DFT results

Formula & Symmetry & Case & Functional & Calculated band gap [eV] & lab value \\
\hline
c-BN & - & under uniaxial strain of +3% in the [110] direction, other dimensions fixed & HSE06@PBE & 5.5 & unstrained BN (cubic, F-43m): band gap = 6.0 eV \\
rock salt KCl & - & - & PBE0@PBE & 7.3 & band gap = 8.5 eV (NaCl type) \\
CaCrS4 (calcium chromium sulfide) & I4_1/amd & - & DFT (LDA) & 0.0 & - \\
ZnO (zinc oxide) & Cmc2_1 & - & DFT-PBE & 0.8 & ZnO (hexagonal): band gap = 3.3 eV (298 K, direct, approximate) \\
zinc blende CdTe & F-43m & - & GW (G0W0 from PBE) & 1.4 & band gap = 1.45 eV (298 K) \\
antifluorite Rb2O & - & - & HSE06@PBE & 3.0 & - \\
rock salt SrTe & - & (001) in-plane biaxial strain of +1.6% & DFT-PBEsol & 1.6 & unstrained SrTe (Fm-3m): smallest direct gap = 3.6 eV (optical spectroscopy) \\
vacancy-ordered double perovskite Rb2ZrCl6 & Fm-3m & - & r2SCANh & 4.8 & - \\
SrSnP & P4/nmm & - & DFT-HSE06 & 0.0 & band gap = 0 eV (a metal, no gap) \\
rock salt NaF & - & under uniaxial strain of -3% in the [110] direction, other dimensions fixed & PBE+D3 & 6.3 & unstrained NaF (Fm-3m): band gap = 11.5 eV (approximate) \\
2H-SiC & P63mc & - & PBE0 & 3.9 & band gap = 3.2 eV (2H) \\
zinc blende AlP & - & - & GW (G0W0 from PBE) & 2.3 & band gap = 2.41 eV (zincblende, 298 K, indirect) \\
graphite (C) & P6_3/mmc & under 4 GPa pressure & optB88-vdW & 0.0 & C (graphite, P63/mmc) at ambient pressure: band gap = 0.0 eV (0 K) \\
fluorite-type PtAl2 & Fm-3m & (110) in-plane biaxial strain of +0.8% & DFT-r2SCAN & 0.0 & unstrained PtAl2 (Fm-3m): band gap = 0 eV (a metal, no gap) \\
Li2S (lithium sulfide) & Fm-3m & lattice fixed to that of Li2Se & GW (G0W0 from PBE) & 5.1 & - \\
MgMoN2 & P63/mmc & - & DFT-PBE & 0.7 & - \\